DFT results

With r²SCAN+rVV10, we obtain for LuHTe (space group Pnma) an average volume per atom of 22.0 Å3/atom.

Calculations on VAgCl3 (space group P63/mmc) with r²SCAN+U+rVV10 yield an average volume per atom of 22.0 Å3/atom.

With r²SCAN+U, we obtain for VCrMgO4 (space group Imma) an average volume per atom of 10.5 Å3/atom.

With PBE, we obtain for VBaKS4 (space group I-4) an average volume per atom of 30.0 Å3/atom.

With r2SCAN, we obtain for BaY2H7 (space group I4/mmm) an average volume per atom of 12.6 Å3/atom.

With r²SCAN+U, we obtain for PbMn2O4 (space group Ama2) an average volume per atom of 12.6 Å3/atom.

With r2SCAN, we obtain for ReO(CN) (space group P31m) an average volume per atom of 12.8 Å3/atom.

Calculations on ZnGeN2 (space group P-4m2) with r2SCAN yield an average volume per atom of 11.3 Å3/atom. Experimentally, ZnGeN2 (Pna21) has a volume of 11.40 Å³/atom (diffraction).

With r²SCAN+D4, we obtain for S2O3Cl4 (space group P-1) an average volume per atom of 21.2 Å3/atom.

Calculations on InCo4Lu (space group F-43m) with r2SCAN yield an average volume per atom of 14.4 Å3/atom.

Calculations on YBr (space group C2/m) with r²SCAN+rVV10 yield an average volume per atom of 28.3 Å3/atom.

Calculations on Be3ZnKF9 (space group P-6c2) with r²SCAN0 yield an average volume per atom of 12.7 Å3/atom. Experimentally, it has a volume of 12.90 Å³/atom (diffraction).

Calculations on NaLaO2 (space group R-3m) with r2SCAN yield an average volume per atom of 20.1 Å3/atom.

With r²SCAN0, we obtain for Ba2RaCl6 (space group P-6) an average volume per atom of 29.9 Å3/atom.

With r2SCAN, we obtain for AuTlS2 (space group C2/c) an average volume per atom of 28.4 Å3/atom.

With r2SCAN, we obtain for AlAuEu (space group Pnma) an average volume per atom of 22.3 Å3/atom.

Calculations on CoF2 (space group Fm-3m) with r²SCAN+U yield an average volume per atom of 10.3 Å3/atom. Experiment gives CoF2 (P42/mnm) a volume of 11.68 Å³/atom (293 K, diffraction).

Calculations on LuMn2O6H (space group Cm) with r2SCAN yield an average volume per atom of 9.9 Å3/atom.

Calculations on melilite-type ZnSr2Ge2OS6 with r²SCANh yield an average volume per atom of 23.0 Å3/atom. Measurements on ZnSr2Ge2OS6 (P-421m) find a volume of 22.92 Å³/atom (293 K, diffraction).

With r2SCAN, we obtain for Ni5Fe3Mn8 (space group Pm-3m) an average volume per atom of 12.1 Å3/atom.

With r²SCANh, we obtain for Hf2CdCaO6 (space group Pmn21) an average volume per atom of 12.5 Å3/atom.

With r²SCANh, we obtain for HfLuSbO6 (space group P2/c) an average volume per atom of 11.6 Å3/atom.

With r2SCAN, we obtain for AlAg4Tm (space group R3m) an average volume per atom of 18.4 Å3/atom.

Calculations on Ni11Mg (space group C2/m) with r2SCAN yield an average volume per atom of 10.9 Å3/atom.

Calculations on Na2Se (space group I41/acd) with r²SCAN+rVV10 yield an average volume per atom of 24.4 Å3/atom. Experimentally, Na2Se (Fm-3m) has a volume of 26.31 Å³/atom (diffraction).

With r2SCAN, we obtain for GaCoMn2 (space group F-43m) an average volume per atom of 12.7 Å3/atom.

Calculations on Ag2BaSiS4 (space group I-42m) with r2SCAN yield an average volume per atom of 23.1 Å3/atom.

Calculations on Ga4NiLa5 (space group P-1) with r2SCAN yield an average volume per atom of 27.0 Å3/atom.

Calculations on Cs2S2 (space group Pa-3) with r²SCAN+rVV10 yield an average volume per atom of 43.1 Å3/atom. Experimentally, Cs2S2 (Immm) has a volume of 43.97 Å³/atom (diffraction).

Calculations on Be3CuK2P3 (space group P63mc) with r²SCAN+rVV10 yield an average volume per atom of 18.0 Å3/atom.

With r2SCAN, we obtain for Be2Fe3Ge (space group P-3m1) an average volume per atom of 10.8 Å3/atom.

Calculations on WBiLuO6 (space group C2/m) with HSE06 yield an average volume per atom of 13.3 Å3/atom.